First-principles data

crystal & symmetry & method & remark & result & experiment \\
\hline
tetragonal Zn$_{4}$Hg$_{4}$Fe$_{17}$Mg & P4/m & DFT-r2SCAN & - & highest magnetic moment on any atom 2.96 Bohr magnetons; volume magnetization μ$_{0M}$ 1.50 T; unsigned degree of spin polarisation at E$_{F}$ 51 %; FM stabilisation energy against the most favourable competing order 28 meV per magnetic atom & - \\
monoclinic Lu$_{3}$C$_{2}$ & C2/m & DFT-r2SCAN & the magnetic order is undecided & highest magnetic moment on any atom 0.10 Bohr magnetons; volume magnetization μ$_{0M}$ 0.12 T; unsigned degree of spin polarisation at E$_{F}$ 54 % & - \\
monoclinic Cr$_{2}$NiO$_{7}$ & P2$_{1}$ & r²SCAN+U+rVV10 & - & highest magnetic moment on any atom 1.65 Bohr magnetons; volume magnetization μ$_{0M}$ 0.00 T; FM stabilisation energy against the most favourable competing order -1.2 meV per magnetic atom & - \\
D023 MnPd3 & I4/mmm & DFT-r2SCAN & - & highest magnetic moment on any atom 4.20 Bohr magnetons; volume magnetization μ$_{0M}$ 0.00 T; unsigned degree of spin polarisation at E$_{F}$ 0.00 %; FM stabilisation energy against the most favourable competing order -35 meV per magnetic atom & ordered moment = 4.1 μB (long-period Cu3Au-type superlattice, powder, for Mn, neutron diffraction) \\
half-Heusler SnPtU & - & r²SCAN+rVV10 & - & highest magnetic moment on any atom 1.99 Bohr magnetons; volume magnetization μ$_{0M}$ 0.00 T; FM stabilisation energy against the most favourable competing order -40 meV per magnetic atom & - \\
2H-BaCoO3 & P63/mmc & r²SCAN+U & the magnetic order is undecided & highest magnetic moment on any atom 0.97 Bohr magnetons; volume magnetization μ$_{0M}$ 0.18 T; FM stabilisation energy against the most favourable competing order 0.0 meV per magnetic atom & ordered moment = 0.53 μB (for Co, by neutron diffraction, on a powder) \\
G-phase Co$_{16}$Ta$_{6}$Si$_{7}$ & - & DFT-r2SCAN & the magnetic order is undecided & highest magnetic moment on any atom 1.11 Bohr magnetons; volume magnetization μ$_{0M}$ 0.00 T; unsigned degree of spin polarisation at E$_{F}$ 0.00 %; FM stabilisation energy against the most favourable competing order -9 meV per magnetic atom & - \\
Zr2Pb2C & P-3m1 & DFT-r2SCAN & the magnetic order is undecided & highest magnetic moment on any atom 0.04 Bohr magnetons; volume magnetization μ$_{0M}$ 0.03 T; unsigned degree of spin polarisation at E$_{F}$ 38 % & - \\
tetragonal CoGe$_{4}$O$_{10}$ & P4$_{2}$/mnm & r²SCAN+U & - & highest magnetic moment on any atom 0.88 Bohr magnetons; volume magnetization μ$_{0M}$ 0.00 T; FM stabilisation energy against the most favourable competing order -4 meV per magnetic atom & - \\
V4Sb7Se17 & P1 & r²SCAN+D4 & the magnetic order is undecided & highest magnetic moment on any atom 1.79 Bohr magnetons; volume magnetization μ$_{0M}$ 0.11 T; unsigned degree of spin polarisation at E$_{F}$ 73 % & - \\
cubic VMgO$_{2}$ & Fd-3m & DFT-HSE06 & - & highest magnetic moment on any atom 2.18 Bohr magnetons; volume magnetization μ$_{0M}$ 0.00 T; FM stabilisation energy against the most favourable competing order -254 meV per magnetic atom & - \\
orthorhombic MnHoO$_{3}$ & - & r²SCAN+U & 4f moments left out & highest magnetic moment on any atom 3.34 Bohr magnetons; volume magnetization μ$_{0M}$ 0.83 T; FM stabilisation energy against the most favourable competing order 4 meV per magnetic atom & - \\
monoclinic Ti$_{2}$O$_{3}$ & Cc & r²SCAN+U & - & highest magnetic moment on any atom 0.68 Bohr magnetons; volume magnetization μ$_{0M}$ 0.00 T; FM stabilisation energy against the most favourable competing order -37 meV per magnetic atom & - \\
Ba3NiO4 & R-3 & r²SCAN+U & - & highest magnetic moment on any atom 1.47 Bohr magnetons; volume magnetization μ$_{0M}$ 0.00 T; FM stabilisation energy against the most favourable competing order -1 meV per magnetic atom & - \\
CaFeTeO6 & P312 & r²SCAN+U & the magnetic order is undecided & highest magnetic moment on any atom 3.39 Bohr magnetons; volume magnetization μ$_{0M}$ 0.41 T; FM stabilisation energy against the most favourable competing order 0.0 meV per magnetic atom & - \\
monoclinic Mn$_{3}$Dy$_{2}$Sb$_{3}$O$_{14}$ & C2/m & r²SCAN+U & 4f moments left out; the magnetic order is undecided & highest magnetic moment on any atom 4.30 Bohr magnetons; volume magnetization μ$_{0M}$ 0.18 T; FM stabilisation energy against the most favourable competing order -2 meV per magnetic atom & - \\
orthorhombic Pd$_{5}$Fe$_{3}$ & Cmmm & DFT-r2SCAN & - & highest magnetic moment on any atom 3.43 Bohr magnetons; volume magnetization μ$_{0M}$ 1.20 T; unsigned degree of spin polarisation at E$_{F}$ 56 %; FM stabilisation energy against the most favourable competing order 25 meV per magnetic atom & - \\
tetragonal Ni$_{3}$U & P-4m2 & DFT-r2SCAN & the magnetic order is undecided & highest magnetic moment on any atom 1.89 Bohr magnetons; volume magnetization μ$_{0M}$ 0.38 T; unsigned degree of spin polarisation at E$_{F}$ 61 %; FM stabilisation energy against the most favourable competing order 4 meV per magnetic atom & - \\
hexagonal Ag$_{20}$Co$_{27}$Ge$_{25}$Si & P-62m & DFT-r2SCAN & the magnetic order is undecided & highest magnetic moment on any atom 1.66 Bohr magnetons; volume magnetization μ$_{0M}$ 0.00 T; unsigned degree of spin polarisation at E$_{F}$ 0.00 %; FM stabilisation energy against the most favourable competing order -1 meV per magnetic atom & - \\
Ni11Pd6Au4 & C2/m & DFT-r2SCAN & the magnetic order is undecided & highest magnetic moment on any atom 0.91 Bohr magnetons; volume magnetization μ$_{0M}$ 0.41 T; unsigned degree of spin polarisation at E$_{F}$ 67 %; FM stabilisation energy against the most favourable competing order 3 meV per magnetic atom & - \\
tetragonal Ti$_{3}$Fe$_{2}$O$_{8}$ & P4$_{3}$2$_{1}$2 & r²SCAN+U & - & highest magnetic moment on any atom 3.32 Bohr magnetons; volume magnetization μ$_{0M}$ 0.00 T; FM stabilisation energy against the most favourable competing order -4 meV per magnetic atom & - \\
rhombohedral VGaO$_{2}$ & R-3m & DFT-r2SCAN & - & highest magnetic moment on any atom 1.34 Bohr magnetons; volume magnetization μ$_{0M}$ 0.00 T; unsigned degree of spin polarisation at E$_{F}$ 0.00 %; FM stabilisation energy against the most favourable competing order -26 meV per magnetic atom & - \\
hexagonal AlFeTh & P-62m & DFT-r2SCAN & - & highest magnetic moment on any atom 2.39 Bohr magnetons; volume magnetization μ$_{0M}$ 0.00 T; unsigned degree of spin polarisation at E$_{F}$ 0.00 %; FM stabilisation energy against the most favourable competing order -93 meV per magnetic atom & - \\
triclinic Nb$_{6}$Sc$_{5}$CoO$_{24}$ & P-1 & DFT-r2SCAN & - & highest magnetic moment on any atom 2.87 Bohr magnetons; volume magnetization μ$_{0M}$ 0.00 T; FM stabilisation energy against the most favourable competing order -2.4 meV per magnetic atom & - \\